crystal; symmetry; system; functional; remark; result; experiment
PbF2; Fm-3m; -; HSE06@PBE; -; calculated band gap 5.69 eV; band gap = 5.0 eV (cubic)
Bi₂Sb₂S₃Te₃; Cm, #8; -; HSE06@PBE; -; calculated smallest direct gap 0.951 eV; -
rhombohedral RbGeI3; R3m; -1.5% biaxial strain in the (10-10) plane; GGA-PBEsol; -; "lattice constant c 9.943 Å; density 4.638 g/cm³; strain normal to the (10-10) plane 1.180 %"; -
Sc6InAlN8; Pmmm; +0.75% uniaxial strain along [100]; GGA-PBE; -; volume 11.4 Å³ per atom; -
rubidium lanthanum sulfide (RbLaS₂); R3̄m, #166; uniaxial strain ε = +0.8% along [0001]; GGA-PBEsol; -; calculated band gap 2.50 eV; RbLaS2 (R-3m): band gap = 3.84 eV (doped, band edge in photoluminescence excitation)
magnesium zinc oxide (MgZn₃O₄); Amm2, #38; uniaxial strain ε = +1% along [100]; PET-OMAD-S (machine-learned potential); -; volume 12.4 Å³ per atom; -
intermetallic Ag₂CuSn; Pm, #6; (001)-plane biaxial strain: -1.2%; SevenNet-0 (machine-learned potential); -; "energy relative to the unstrained cell 0.942 meV/atom; mean in-plane stress, positive in tension -0.697 GPa"; -
In3GaTe4; I-42m; -; GGA-PBE; without LO-TO splitting; highest zone-center phonon frequency 194 cm⁻¹; -